Calculated properties

Q: What does DFT-LDA give for the orthorhombic AgLiS (100) surface (space group Cmcm, #63) (9.0 Å thick layer)?
A: The theoretical electronic band gap is 2.04 eV.

Q: What does rev-vdW-DF2 give for a 2D sheet of monoclinic ordered GeS0.5Se0.5 (space group P21/m, #11) (2 monolayers)?
A: The theoretical smallest direct gap is 1.323 eV.
Measurements on bulk GeS0.5Se0.5 (alloy, Pnma) find a smallest direct gap of 1.38 eV (polarised absorption and photoreflectance).

Task: estimate the DFT (PBEsol) result for the rock-salt hafnium mononitride (001) surface (space group Fm-3m, #225) (13.5 Å thick layer).
Answer: surface energy 1.70 J/m²

Task: estimate the PBE+D3(BJ) result for a 2D sheet of 6R-tantalum(IV) sulfide (3 monolayers).
Answer: energy of cleavage 0.72 J/m²